{"formula": "zirconium molybdenum selenide ZrMoSe4", "sg": "No. 8", "xc": "optB88-vdW", "mean density of states in a window of roughly ±0.2 eV centred on E_F [states/eV per atom]": 0.585}
{"formula": "Cr-Ir-Co-Ni compound Cr2Ir2CoNi", "sg": "No. 6", "xc": "PBEsol", "mean density of states in a window of roughly ±0.2 eV centred on E_F [states/eV per atom]": 0.977}
{"formula": "1T-chromium ditelluride", "case": "in the NbTe2 lattice", "xc": "rev-vdW-DF2", "mean density of states in a window of roughly ±0.2 eV centred on E_F [states/eV per atom]": 0.579, "Fermi velocity averaged over the Fermi surface [10⁵ m/s]": 4.042, "spin polarization ratio near the Fermi energy [%]": 57.03, "maximum atom-resolved spin moment [μB]": 2.665}
{"formula": "HfZr2PtAu2Al3", "sg": "No. 38", "case": "-1.5% isotropic strain within the (001) plane", "xc": "optB88-vdW", "mean density of states in a window of roughly ±0.2 eV centred on E_F [states/eV per atom]": 0.385, "elastic strain energy [meV atom⁻¹]": 6.326, "average in-plane stress (tensile positive) [GPa]": -3.630}
{"formula": "Ag-Co-Ni compound AgCo4Ni3", "sg": "No. 156", "case": "-2.25% isotropic strain within the (0001) plane", "xc": "BEEF-vdW", "mean density of states in a window of roughly ±0.2 eV centred on E_F [states/eV per atom]": 1.074, "spin polarization ratio near the Fermi energy [%]": -71.07, "maximum atom-resolved spin moment [μB]": 1.726, "elastic strain energy [meV atom⁻¹]": 15.89, "average in-plane stress (tensile positive) [GPa]": -9.863}
{"formula": "CoAu3Ta4", "sg": "P-3m1", "xc": "HSE06", "mean density of states in a window of roughly ±0.2 eV centred on E_F [states/eV per atom]": 0.413}
{"formula": "hafnium germanide Hf2Ge", "sg": "No. 140", "case": "(110) biaxial strain, ε_∥ = +1.6%, ε_⊥ = 0", "xc": "HISS+SOC", "remark": "doubtful", "mean density of states in a window of roughly ±0.2 eV centred on E_F [states/eV per atom]": 0.345}
{"formula": "Co-Pt-Ni compound Co2PtNi3", "sg": "No. 156", "case": "-1.2% isotropic strain within the (0001) plane", "xc": "PBEsol", "mean density of states in a window of roughly ±0.2 eV centred on E_F [states/eV per atom]": 1.204, "spin polarization ratio near the Fermi energy [%]": -72.04, "maximum atom-resolved spin moment [μB]": 1.753, "M_orb for the most magnetic atomic species [μB]": 0.078, "elastic strain energy [meV atom⁻¹]": 5.586, "average in-plane stress (tensile positive) [GPa]": -6.451}
{"formula": "HfCoGa2", "sg": "Cmcm", "case": "+2% biaxial strain in the (100) plane, other dimensions held", "xc": "r2SCAN+SOC", "mean density of states in a window of roughly ±0.2 eV centred on E_F [states/eV per atom]": 0.417}
{"formula": "chromium tantalum zirconium carbide Cr2TaZrC4", "sg": "No. 10", "xc": "r2SCAN+rVV10", "remark": "not the ground state", "mean density of states in a window of roughly ±0.2 eV centred on E_F [states/eV per atom]": 0.347, "spin polarization ratio near the Fermi energy [%]": 55.76, "maximum atom-resolved spin moment [μB]": 2.291}
{"formula": "MgLiP", "sg": "P4/nmm", "xc": "BEEF-vdW", "mean density of states in a window of roughly ±0.2 eV centred on E_F [states/eV per atom]": 0.058, "VRH shear modulus G [GPa]": 47.22, "VRH Young's modulus [GPa]": 112.1, "second-order elastic constant C11 [GPa]": 144.6, "second-order elastic constant C12 [GPa]": 8.78, "second-order elastic constant C13 [GPa]": 27.66}
{"formula": "nickel indium sulfide", "sg": "No. 82", "xc": "vdW-DF2", "mean density of states in a window of roughly ±0.2 eV centred on E_F [states/eV per atom]": 0.590, "spin polarization ratio near the Fermi energy [%]": -83.79, "maximum atom-resolved spin moment [μB]": 1.158}
{"formula": "Sc3Cd2In", "sg": "P4/mmm", "xc": "PBEsol", "mean density of states in a window of roughly ±0.2 eV centred on E_F [states/eV per atom]": 0.998}
{"formula": "Pt-Ag compound Pt5Ag", "sg": "No. 123", "case": "+0.8% isotropic strain within the (100) plane", "xc": "HSE06", "mean density of states in a window of roughly ±0.2 eV centred on E_F [states/eV per atom]": 0.908, "elastic strain energy [meV atom⁻¹]": 2.057, "average in-plane stress (tensile positive) [GPa]": 2.293}
{"formula": "divanadium carbide", "sg": "No. 164", "xc": "AM05", "mean density of states in a window of roughly ±0.2 eV centred on E_F [states/eV per atom]": 0.503}
{"formula": "Fe-Sn compound Fe3Sn", "sg": "No. 223", "xc": "PBEsol", "mean density of states in a window of roughly ±0.2 eV centred on E_F [states/eV per atom]": 0.739, "spin polarization ratio near the Fermi energy [%]": -29.27, "maximum atom-resolved spin moment [μB]": 2.404, "experiment": "Fe3Sn (P63/mmc): ordered moment = 2.2 μB (for Fe, saturation magnetisation)"}